Calculated properties

DFT (LDA) gives alpha-cristobalite SiO₂ [#92] (+2% biaxial strain in the (110) plane) a unit-cell parameter a of 4.990 Å, a unit-cell edge length c of 6.979 Å, a crystal density of 2.296 g/cm3, a mean NN distance of 1.609 Å, a distance from oxygen to the closest atom in its first coordination shell of 1.609 Å and a maximum distance from O to its first-shell neighbors of 1.610 Å. In experiments on unstrained SiO2 (low cristobalite, P41212), the density is 2.3 g/cm³ (296 K). In experiments on unstrained SiO2 (low cristobalite, P43212), a = 4.97, c = 6.93 Å.
PET-OMat-S (machine-learned potential) predicts that Ti2TaWAl8 [Imm2] (+0.75% uniaxial strain along [100]) has an E_strain of 0.312 meV/atom and a uniaxial stress σ (positive in tension) of 0.835 GPa.
Stillinger-Weber (force field) gives ordered HgS₀.₄Se₀.₄Te₀.₂ [#21] a G_Hill of 19.31 GPa, a Young's modulus E in the Hill approximation of 51.89 GPa, a frequency of the highest optical mode at Γ in the computed cell of 338.2 cm-1, an energy per atom referenced to the Imm2-ordered phase with 29% unlike pairs of 0.769 meV/atom, a Poisson's ratio (Voigt–Reuss–Hill average) of 0.344 and a longitudinal sound speed in the polycrystalline material of 3.172 km s⁻¹.
DFT (PBE) gives Hf₂SnSrO₆ [#123] (remark: doubtful) an E_form of -2.91 eV per atom.
MACE-MPA-0 (machine-learned potential) predicts that HfZr2SiO8 [I-4] has an E_form of -3.40 eV per atom.
PBE+rVV10L gives B1 AgI a theoretical smallest direct gap of 2.355 eV. Measurements on AgI (wurtzite, P63mc) find a band gap of 2.8 eV (300 K).
DFT (PBE) predicts that SnPb₄SeTe₄ [#44] (+2.4% uniaxial strain along [001]) has a unit-cell parameter a of 4.528 Å, a cell length b of 6.470 Å, a unit-cell edge length c of 23.50 Å, a crystal density of 7.414 g/cm3, a mean NN distance of 3.123 Å and a distance from tin to the closest atom in its first coordination shell of 3.113 Å.
DFT (PBE) predicts that ordered Ga₀.₇₅Al₀.₂₅P₀.₅As₀.₅ [#25] (-1% uniaxial strain along [001]) has a volume of 22.1 Å³ per atom.
PET-OMat-S (machine-learned potential) predicts that ordered InAs₀.₅Sb₀.₅ [#115] has a lowest optical-branch frequency at the BZ center (negative for an imaginary mode) of 43.32 cm-1.
PET-OMAD-S (machine-learned potential) predicts that delafossite RhCuO₂ [#166] (+1.2% biaxial strain in the (0001) plane) (remark: without LO-TO splitting) has a highest Γ-point phonon frequency of 695 cm-1.
DFT (PBEsol) gives Zn₃TeO₆ [#146] (remark: doubtful) a direction-averaged hole mass m_h (harmonic mean) of 1.870 m_e.
WC predicts that B6P [R-3m] has a volume of 8.9 Å³ per atom.
DFT (PBEsol) predicts that Mg2TlAlI8 [Cmmm] has a direction-averaged hole mass m_h (harmonic mean) of 0.455 m_e.
DFT (PBEsol) predicts that ZrSnO₃ [#160] has a unit-cell parameter a of 5.884 Å, a unit-cell edge length c of 7.236 Å, a crystal density of 5.922 g/cm3, a mean NN distance of 2.064 Å, a distance from oxygen to the closest atom in its first coordination shell of 2.023 Å and a maximum distance from O to its first-shell neighbors of 2.226 Å.
optB86b-vdW predicts that ordered Hf₀.₅Ti₀.₅Si [#65] (remark: doubtful) has an average Fermi velocity of 3.794 10⁵ m/s.
DFT (LDA) predicts that InN [#216] has a G_Hill of 55.30 GPa, a Young's modulus E in the Hill approximation of 147.1 GPa, an elastic constant C11 of 184.1 GPa, an elastic constant C12 of 124.3 GPa, an elastic constant C44 of 83.38 GPa and a Poisson's ratio (Voigt–Reuss–Hill average) of 0.330.
PET-OMAD-S (machine-learned potential) gives HgKCl₃ [#221] a longitudinal sound speed in the polycrystalline material of 3.396 km s⁻¹, a v_t (polycrystal) of 1.538 km s⁻¹ and a Debye characteristic temperature from elastic data of 169.2 K.
r2SCANh gives tetragonal PbTiO3 [P4mm] (+4.5% uniaxial strain along [110], other dimensions held) a theoretical VBM–CBM gap of 2.74 eV.
DFT (LDA) predicts that Sn₅CuO₆ [#8] (at 10 GPa) has a mean density of states in a window of roughly ±0.4 eV centred on E_F of 0.261 states/eV per atom.
rigid-ion Morse (force field) predicts that SnTi₂Ba₃O₉ [#25] (+1.6% uniaxial strain along [100]) (remark: doubtful) has a volume of 13.3 Å³ per atom.
HSE06@PBE predicts that ordered Mg₀.₅Zn₀.₅O [#156] (P3m1 order with 12% unlike pairs) has a theoretical VBM–CBM gap of 2.95 eV. When Mg0.5Zn0.5O (alloy, P63mc) is measured, the band gap is 4.5 eV (film).
r2SCAN+rVV10 gives LiNbO3-type MgSiO₃ a lowest optical-branch frequency at the BZ center (negative for an imaginary mode) of 283.4 cm-1.
DFT (PBEsol) gives fluorite-type PtGa2 [Fm-3m] a mean density of states in a window of roughly ±0.2 eV centred on E_F of 0.382 states/eV per atom and an average Fermi velocity of 10.58 10⁵ m/s.
DFT (PBEsol) predicts that Y2GeSiO7 [Cm] has an electron effective mass of 0.47 m_e.
DFT (r2SCAN) gives AuPt [#187] (+0.75% biaxial strain in the (0001) plane) an average Fermi velocity of 7.726 10⁵ m/s, an E_strain of 1.596 meV/atom and an average in-plane stress (tensile positive) of 2.300 GPa.
PET-OMat-S (machine-learned potential) predicts that Co2Ni3Si10 [I4/mmm] has a K_0 of 148 GPa.
PW91 predicts that Ba2SnTaO6 [P4/mmm] (remark: doubtful: it includes the strain energy of another functional's geometry) has an E_form of -2.58 eV per atom.
DFT (PBEsol) predicts that FeMgO₃ [#148] has a mean density of states in a window of roughly ±0.2 eV centred on E_F of 0.558 states/eV per atom, a spin polarization near the Fermi level of -100 % and a maximum site-projected spin moment of 1.583 Bohr magnetons.
DFT (r2SCAN) gives PdRu3 [Pm-3m] a lowest optical-branch frequency at the BZ center (negative for an imaginary mode) of 130.5 cm-1.
DFT (PBEsol) gives AlGaInAs₃ [#156] a volume of 24.6 Å³ per atom.
GFN1-xTB (tight binding) gives ordered Ge₀.₉Si₀.₁ [#119] (+2.25% shear strain between [100] and [001]) an E_strain of 1.547 meV/atom and a shear stress of 0.913 GPa.
PET-OMat-S (machine-learned potential) predicts that PbSnCaCl₆ [#149] has an elastic constant C44 of 15.74 GPa, a Poisson's ratio (Voigt–Reuss–Hill average) of 0.329, a longitudinal sound speed in the polycrystalline material of 3.519 km s⁻¹, a v_t (polycrystal) of 1.777 km s⁻¹ and a Debye characteristic temperature from elastic data of 188.9 K.